Simulation summary

Ti<sub>2</sub>Ga in P6<sub>3</sub>/mmc, -1.5% biaxial strain in the (0001) plane
functional: DFT-PBEsol
volume: 15.2 Å^3/atom
measured: unstrained Ti2Ga (P63/mmc): volume = 16.15 Å³/atom (diffraction)

zircon-type LuVO4 in I41/amd
functional: PET-OMAD-S+D3(BJ) (machine-learned potential)
volume: 12.6 Å^3/atom
measured: volume = 12.80 Å³/atom (298 K, diffraction)

Pt<sub>7</sub>Li in Fm-3m
functional: DFT-PBEsol
volume: 14.6 Å^3/atom
measured: volume = 14.41 Å³/atom (diffraction)

CsCl-type PdIn
functional: PET-OMAD-S (machine-learned potential)
volume: 17.1 Å^3/atom

Mo<sub>2</sub>SiP in P-6m2
functional: PET-MAD-S 1.6 (machine-learned potential)
volume: 14.6 Å^3/atom

CsCl-type KCl
functional: PBE+D3(BJ)
volume: 26.5 Å^3/atom
measured: KCl (Fm-3m): volume = 31.08 Å³/atom (298 K, diffraction)

ordered Rb<sub>0.5</sub>K<sub>0.5</sub>MgF<sub>3</sub> in Fm-3m
functional: PBE+D4
volume: 13.8 Å^3/atom

stishovite (SiO<sub>2</sub>), -1% uniaxial strain along [100]
functional: non-SCC DFTB (tight binding)
volume: 7.5 Å^3/atom
measured: unstrained SiO2 (P42/mnm): volume = 7.75 Å³/atom (diffraction)

Nowotny–Juza LiZnP, -0.5% uniaxial strain along [001]
functional: DFT (LDA)
volume: 14.6 Å^3/atom
measured: unstrained LiZnP (F-43m): volume = 16.08 Å³/atom (diffraction)

SrSi in Cmcm
functional: DFT-PBE
volume: 27.6 Å^3/atom
measured: volume = 27.64 Å³/atom (diffraction)

ordered Ta<sub>1.5</sub>Nb<sub>0.5</sub>C in P3m1
functional: PET-OMat-S (machine-learned potential)
volume: 14.0 Å^3/atom

NbW<sub>2</sub>CN<sub>2</sub> in P-6m2
functional: DFT (r2SCAN)
volume: 10.5 Å^3/atom

rock-salt CaSe in Fm-3m, at 1.5 GPa
functional: MACE-MPA-0 (machine-learned potential)
volume: 25.9 Å^3/atom

ordered BaTe<sub>0.25</sub>S<sub>0.75</sub> in Pm-3m
functional: DFT-PBEsol
volume: 34.5 Å^3/atom

AsAlNSb in R3m
functional: DFT (r2SCAN)
volume: 20.5 Å^3/atom

InAl<sub>2</sub>As<sub>3</sub> in P3m1
functional: PBE+D3(BJ)
volume: 24.6 Å^3/atom

rock salt TaC
functional: DFT (LDA)
volume: 10.8 Å^3/atom
measured: volume = 11.04 Å³/atom (diffraction)

rock salt TiN, at 4.5 GPa
functional: PET-MAD-S 1.6 (machine-learned potential)
volume: 9.4 Å^3/atom
measured: TiN (Fm-3m) at ambient pressure: volume = 9.49 Å³/atom (diffraction)

LiCu in P4/mmm
functional: DFT-PBE
volume: 13.0 Å^3/atom

α-Zr in P6<sub>3</sub>/mmc, at 2 GPa
functional: DFT-PBEsol
volume: 22.0 Å^3/atom
measured: Zr (P63/mmc) at ambient pressure: volume = 23.28 Å³/atom (diffraction)

NaInSe2 in R-3m
functional: DFT-PBEsol
volume: 23.8 Å^3/atom
measured: volume = 23.79 Å³/atom (diffraction)

tetragonal ZrO<sub>2</sub>, +2% uniaxial strain along [110]
functional: rigid-ion Morse (force field)
remark: doubtful
volume: 11.2 Å^3/atom
measured: unstrained ZrO2 (P42/nmc): volume = 11.13 Å³/atom (diffraction)

layered LiCoO2 in R-3m
functional: PET-OMAD-S+D3(BJ) (machine-learned potential)
volume: 7.7 Å^3/atom
measured: volume = 8.04 Å³/atom (298 K, diffraction)

HfNbCN in P3m1
functional: DFT-PBEsol
volume: 11.2 Å^3/atom